First-principles data

[r2SCAN meta-GGA] SiSn [Pmma], at 4 GPa: lattice constant a = 4.100 Å, lattice constant b = 4.182 Å, lattice constant c = 5.947 Å, density = 4.782 g/cm³, mean distance to the nearest neighbour = 2.472 Å, shortest distance from Si to its first shell of neighbours = 2.391 Å
[r2SCAN meta-GGA] Sn3Ge5 [P-4m2], (110)-plane biaxial strain: +1.5%: lattice constant a = 4.259 Å, lattice constant c = 12.24 Å, density = 5.379 g/cm³, mean distance to the nearest neighbour = 2.608 Å, shortest distance from Ge to its first shell of neighbours = 2.539 Å, longest distance from Ge to its first shell of neighbours = 2.655 Å
[r2SCAN+D3(BJ)] Sn3S5Se [P31m]: lattice constant a = 6.384 Å, lattice constant c = 6.016 Å, density = 4.655 g/cm³, mean distance to the nearest neighbour = 2.578 Å, shortest distance from Sn to its first shell of neighbours = 2.564 Å, longest distance from Sn to its first shell of neighbours = 2.681 Å
[DFT (PBEsol)] AuLaS2 [P21/m], +3.6% uniaxial deformation along [100]: lattice constant a = 4.606 Å, lattice constant b = 5.544 Å, lattice constant c = 9.900 Å, density = 5.391 g/cm³, mean distance to the nearest neighbour = 2.580 Å, shortest distance from La to its first shell of neighbours = 2.854 Å
[r2SCAN meta-GGA] SnCdAsSb [I212121]: lattice constant a = 6.317 Å, lattice constant b = 6.385 Å, lattice constant c = 12.52 Å, density = 5.625 g/cm³, mean distance to the nearest neighbour = 2.703 Å
[r2SCAN meta-GGA] AlB2N3 [I-4m2]: lattice constant a = 2.713 Å, lattice constant c = 11.89 Å, density = 3.440 g/cm³, mean distance to the nearest neighbour = 1.649 Å, shortest distance from N to its first shell of neighbours = 1.613 Å, longest distance from N to its first shell of neighbours = 1.620 Å
[r2SCAN meta-GGA] Ga2In3P3Sb2 [R3m], +3% uniaxial deformation along [1-100]: lattice constant a = 4.310 Å, lattice constant c = 52.17 Å, density = 4.973 g/cm³, mean distance to the nearest neighbour = 2.534 Å, shortest distance from P to its first shell of neighbours = 2.367 Å, longest distance from P to its first shell of neighbours = 2.607 Å
[r2SCAN meta-GGA] La2ScGe2 [Immm]: lattice constant a = 4.364 Å, lattice constant b = 6.180 Å, lattice constant c = 9.814 Å, density = 5.872 g/cm³, mean distance to the nearest neighbour = 2.930 Å
[r2SCAN meta-GGA] Ni2FeTe4 [C2/m], (001)-plane biaxial strain: +1%: lattice constant a = 12.61 Å, lattice constant b = 3.937 Å, lattice constant c = 6.609 Å, density = 8.024 g/cm³, mean distance to the nearest neighbour = 2.567 Å, shortest distance from Fe to its first shell of neighbours = 2.591 Å
[HSE06 hybrid DFT] GaIn3P3As [Cm], (001)-plane biaxial strain: -1.2%: lattice constant a = 13.53 Å, lattice constant b = 4.078 Å, lattice constant c = 7.225 Å, density = 4.913 g/cm³, mean distance to the nearest neighbour = 2.468 Å, shortest distance from In to its first shell of neighbours = 2.521 Å
[HSE06 hybrid DFT] double perovskite RuLa2LiO6 (remark: not the ground state): lattice constant a = 5.525 Å, lattice constant b = 5.688 Å, lattice constant c = 9.560 Å, density = 6.518 g/cm³, mean distance to the nearest neighbour = 2.046 Å, β of the conventional cell = 125.2 °; vs measured: a = 5.556, b = 5.598 Å (powder, 300 K, neutron diffraction, on the paper's own axes)
[DFT (PBEsol)] Ru2Si [Fm-3m], at 4 GPa: lattice constant a = 5.538 Å, density = 9.003 g/cm³, mean distance to the nearest neighbour = 2.398 Å, shortest distance from Si to its first shell of neighbours = 2.398 Å, longest distance from Si to its first shell of neighbours = 2.398 Å, change in volume = -1.610 %; vs measured: Ru2Si (orthorhombic, Pnma) at ambient pressure: density = 9.75 g/cm³
[r2SCAN meta-GGA] Ge7Si9 [R3m]: lattice constant a = 3.916 Å, lattice constant c = 76.71 Å, density = 3.723 g/cm³, mean distance to the nearest neighbour = 2.384 Å
[r2SCAN meta-GGA] Z phase (CrNbN), +1% uniaxial deformation along [001]: lattice constant a = 3.004 Å, lattice constant c = 7.431 Å, density = 7.871 g/cm³, mean distance to the nearest neighbour = 2.084 Å, shortest distance from Cr to its first shell of neighbours = 2.053 Å, longest distance from Cr to its first shell of neighbours = 2.053 Å; vs measured: unstrained CrNbN (Z-phase, P4/nmm): a = 3.037, c = 7.391 Å
[r2SCAN meta-GGA] Co2NiSiGe [P-6m2], at 3 GPa: lattice constant a = 3.737 Å, lattice constant c = 4.894 Å, density = 7.781 g/cm³, mean distance to the nearest neighbour = 2.320 Å, shortest distance from Ge to its first shell of neighbours = 2.447 Å, longest distance from Ge to its first shell of neighbours = 2.473 Å
[r2SCAN+D3(BJ)] Sb2Se2Te [R-3m], -2% uniaxial deformation along [11-20]: lattice constant a = 4.109 Å, lattice constant c = 29.72 Å, density = 6.146 g/cm³, mean distance to the nearest neighbour = 2.858 Å, shortest distance from Sb to its first shell of neighbours = 2.790 Å, longest distance from Sb to its first shell of neighbours = 3.138 Å; vs measured: unstrained Sb2Se2Te (hexagonal, R-3m): a = 4.12, c = 29.5 Å (single crystal, approximate, end of single-phase solid solution range)
[HSE06 hybrid DFT] Sr2CAs2ClBr [Cm], -1% uniaxial deformation along [010]: lattice constant a = 8.977 Å, lattice constant b = 5.400 Å, lattice constant c = 8.970 Å, density = 3.602 g/cm³, mean distance to the nearest neighbour = 2.443 Å, shortest distance from C to its first shell of neighbours = 1.748 Å
[r2SCAN+D3(BJ)] BiPS [P1] (remark: doubtful: the cells may differ in a second way, such as a distortion that only some of them made, so their differences needn't come from the stated change): lattice constant a = 4.388 Å, lattice constant b = 5.804 Å, lattice constant c = 6.906 Å, density = 5.935 g/cm³, mean distance to the nearest neighbour = 2.311 Å, mean distance from Bi to its 2 nearest neighbours = 2.679 Å
[r2SCAN meta-GGA] Ti2SiSb3 [P-4m2]: lattice constant a = 3.799 Å, lattice constant c = 8.252 Å, density = 6.820 g/cm³, mean distance to the nearest neighbour = 2.801 Å
[r2SCAN meta-GGA] Al3GaN4 [P-43m], at 20 GPa: lattice constant a = 4.283 Å, density = 4.369 g/cm³, mean distance to the nearest neighbour = 1.848 Å, shortest distance from N to its first shell of neighbours = 1.840 Å, longest distance from N to its first shell of neighbours = 1.899 Å, change in volume = -7.823 %
[HSE06 hybrid DFT] ScAlTa2O8 [P2/m]: lattice constant a = 4.636 Å, lattice constant b = 3.060 Å, lattice constant c = 9.366 Å, density = 7.024 g/cm³, mean distance to the nearest neighbour = 1.961 Å, β of the conventional cell = 91.23 °
[r2SCAN meta-GGA] ZnHgMgTe3 [Pmm2]: lattice constant a = 4.500 Å, lattice constant b = 4.509 Å, lattice constant c = 19.22 Å, density = 5.732 g/cm³, mean distance to the nearest neighbour = 2.737 Å
[r2SCAN meta-GGA] HfZnN2 [I-42d], (001)-plane biaxial strain: +0.8%: lattice constant a = 4.739 Å, lattice constant c = 9.632 Å, density = 8.349 g/cm³, mean distance to the nearest neighbour = 2.058 Å, shortest distance from Hf to its first shell of neighbours = 2.052 Å, longest distance from Hf to its first shell of neighbours = 2.052 Å
[r2SCAN meta-GGA] Na4Cl3Br [Pm-3m]: lattice constant a = 5.702 Å, density = 2.492 g/cm³, mean distance to the nearest neighbour = 2.851 Å, mean distance from Na to its 6 nearest neighbours = 2.851 Å